Simulation summary

Crystal & Symmetry & System & Method & Remark & Result & measured \\
\hline
C7H7NO2S4 & P21/c & - & rMS-RPBEl & doubtful & electron band mass 3.77 m_e & - \\
W5TiNi2 & P-4m2 & - & r2SCAN+rVV10 & - & mean density of states in a window of roughly ±0.2 eV centred on EF 1.117 states/eV per atom & - \\
Mn3Pt & Pm-3m & ↑↑↓ spin order & r2SCAN & - & mean density of states in a window of roughly ±0.2 eV centred on EF 0.614 states/eV per atom; mean magnitude of the group velocity on the Fermi surface 3.651 10⁵ m/s; spin polarization ratio near the Fermi energy -44.79 %; largest atomic spin magnetic moment 4.035 μB & Mn3Pt (Pm-3m): ordered moment = 3 μB (for Mn, give or take 0.3, at 77 K, by neutron diffraction, on a powder) \\
beta-elemental tin & I41/amd & - & GFN1-xTB (tight binding) & - & mean atomic volume 22.3 Å³/atom & volume = 27.05 Å³/atom (diffraction) \\